Ag2Al2SeS3 in No. 5, (001) biaxial strain, ε = +3%; HSE06@PBE; computed band gap: 2.71 eV
Hg2WO4 in No. 15; PBE0@PBE; computed band gap: 3.33 eV
ordered Ga0.5Al0.5As in No. 8, (100) in-plane biaxial strain of +1.6%, no out-of-plane cell relaxation; HSE06@PBE; computed band gap: 1.49 eV
Bi3As5 in No. 160, P = 1 GPa; DFT (PBEsol); computed band gap: 0.00 eV
InGa5Sc2N8 in No. 111, cell parameters taken from InGa5Al2N8; HSE06 hybrid DFT; computed band gap: 3.72 eV
InGaO3 in R-3, at 16 GPa; HSE06@PBE; computed band gap: 3.92 eV; vs lab value: InGaO3 (β-Ga2O3 type, C2/m) at ambient pressure: band gap 3.3 eV (approximate)
InSe in No. 160; HSE06@PBE; computed band gap: 0.89 eV; vs lab value: band gap 1.35 eV (at an unstated temperature, from exciton peaks in transmission)
La2Au4HgGe in No. 166; PBEsol+D3(BJ); computed band gap: 0.00 eV
AgCrF3 in No. 140, spins antiparallel between neighbouring (101) planes; DFT (PBEsol); computed band gap: 0.00 eV
HgBr in I4/mmm, +1.6% uniaxial strain along [100]; r²SCAN+D3(BJ); computed band gap: 2.17 eV
Ga2AlN3 in No. 71; HSE06@PBE; computed band gap: 2.51 eV; vs lab value: Ga2AlN3 (alloy, P63mc): band gap 4.09 eV (film, photoluminescence peak)
Pb2ZrTiO6 in No. 225, P = 2.5 GPa; DFT (PBEsol); computed band gap: 2.29 eV
Mo3ReS8 in No. 187, under uniaxial strain of -4.5% in the [1-100] direction; PBE+D3(BJ); computed band gap: 0.00 eV
AgAuSn8 in No. 21; r2SCAN meta-GGA; computed band gap: 0.00 eV
h-BN in P63/mmc, -0.5% biaxial strain in the (0001) plane; HSE06@PBE; computed band gap: 4.82 eV; vs lab value: unstrained BN (hexagonal, P63/mmc): band gap 6.4 eV (approximate)
hcp Li in P63/mmc, +1% uniaxial strain along [11-20]; DFT (PBEsol); computed band gap: 0.00 eV; vs lab value: unstrained Li (bcc, Im-3m): band gap 0 eV (a metal, no gap)
CuSn2SbBr8 in No. 99; HSE06 hybrid DFT; computed band gap: 1.55 eV
α-V2O5, (100) biaxial strain, ε = +1%; PBE0; computed band gap: 4.16 eV; vs lab value: unstrained V2O5 (Pmmn): optical gap 2.31 eV (powder, diffuse reflectance)
BaPbZr2O6 in No. 25, P = 2.5 GPa; DFT (PBE); computed band gap: 3.36 eV
Mn2BiCl in P3m1, at 6 GPa; r²SCANh; computed band gap: 0.00 eV
ZrVSe2Te2, freestanding sheet; HSE06 hybrid DFT; computed band gap: 0.00 eV
LiBiI4 in No. 74; r2SCAN meta-GGA; computed band gap: 2.03 eV
TlGaTi2S6 in Pmm2, -1.5% uniaxial strain along [100], other dimensions held; RPBE; computed band gap: 0.24 eV
GeSi5 in No. 51; AM05; computed band gap: 0.49 eV